DFT results

crystal, space group, case, functional, remark, result, expt.
CdC4N2H4Cl2, C2/m, "Br substituting for Cl, 1 in 4", DD-r2SCANH, -, computed largest eigenvalue gap in the neighborhood of the Fermi level 5.319 eV; computed energy gap between occupied and unoccupied states 5.319 eV, -
pyroxene ZnCaGe2O6, -, -, HSE06, -, computed largest eigenvalue gap in the neighborhood of the Fermi level 4.546 eV; computed energy gap between occupied and unoccupied states 4.546 eV, -
calcium ruthenium oxide CaRuO4, I41, "neutral V(Ca) defect, simulation box of 24 atoms", r2SCAN, -, computed largest eigenvalue gap in the neighborhood of the Fermi level 1.382 eV; computed energy gap between occupied and unoccupied states 0.000 eV, -
Mg2ZrO4, Fd-3m, -, HSE06, -, computed largest eigenvalue gap in the neighborhood of the Fermi level 6.185 eV; computed energy gap between occupied and unoccupied states 6.185 eV, -
strontium tellurate (SrTeO4), C2/c, -, Hartree-Fock, -, computed largest eigenvalue gap in the neighborhood of the Fermi level 12.23 eV; computed energy gap between occupied and unoccupied states 12.23 eV, -
Sr2SnO4, No. 138, "Re at the Sn position, 1 in 4", HSE06, doubtful, computed largest eigenvalue gap in the neighborhood of the Fermi level 2.300 eV, "undoped Sr2SnO4 (Cmce): optical gap 4.6 eV (roughly, at an unstated temperature, by optical absorption)"
cesium aluminum selenide CsAlSe2, Ama2, "Si(Al) defect, 1 out of 8", r2SCAN0, doubtful, computed largest eigenvalue gap in the neighborhood of the Fermi level 2.178 eV, -
Al2GaPSb2, Cm, -, HISS+SOC, "doubtful: the k-points may have missed a band edge, or a crossing of bands", computed largest eigenvalue gap in the neighborhood of the Fermi level 1.465 eV; computed energy gap between occupied and unoccupied states 1.465 eV, -
carbon (C), Fd-3m, -, MS-B86bl, -, computed largest eigenvalue gap in the neighborhood of the Fermi level 4.531 eV; computed energy gap between occupied and unoccupied states 4.531 eV, band gap 5.5 eV (diamond)
Pb3Hf2SnO9, P3m1, "N substituting for O (site 2 of 3), 1 in 18", r2SCAN, -, computed largest eigenvalue gap in the neighborhood of the Fermi level 1.532 eV; computed energy gap between occupied and unoccupied states 0.229 eV, -
ordered inverse spinel magnesium orthotitanate, -, "Ca(Mg) defect (6-fold site), 1 out of 8", HSE06, -, computed largest eigenvalue gap in the neighborhood of the Fermi level 5.074 eV; computed energy gap between occupied and unoccupied states 5.074 eV, -
Hg4ZnSeTe4, I-4, "Cd substituting for Hg, 1 in 12", HSE06, -, computed largest eigenvalue gap in the neighborhood of the Fermi level 0.382 eV; computed energy gap between occupied and unoccupied states 0.382 eV, -
scandium indium aluminum nitride ScInAlN3, P3m1, "neutral Sc(Al) defect (site 2 of 2), simulation box of 36 atoms", HSE06, -, computed largest eigenvalue gap in the neighborhood of the Fermi level 2.132 eV; computed energy gap between occupied and unoccupied states 2.132 eV, -
Ca4OCl6, P63mc, "F(O) defect, 1 out of 4", HSE06, -, computed largest eigenvalue gap in the neighborhood of the Fermi level 6.556 eV; computed energy gap between occupied and unoccupied states 0.000 eV, -
La2NiPtO6, C2/m, "Bi substituting for Ni, 1 in 4", DD-RSH-CAM, not the ground state, computed largest eigenvalue gap in the neighborhood of the Fermi level 1.752 eV; computed energy gap between occupied and unoccupied states 0.515 eV; total spin magnetic moment of the cell 5 Bohr magnetons; max. atomic spin moment m_s 1.824 Bohr magnetons, -
ceria (CeO2), -, "Ge(O) defect, 12.5% Ge-doped", PBE0-1/3, -, computed largest eigenvalue gap in the neighborhood of the Fermi level 2.465 eV; computed energy gap between occupied and unoccupied states 2.314 eV, "undoped CeO2 (fluorite, Fm-3m): band gap 3.2 eV (single crystal, UV-visible absorption)"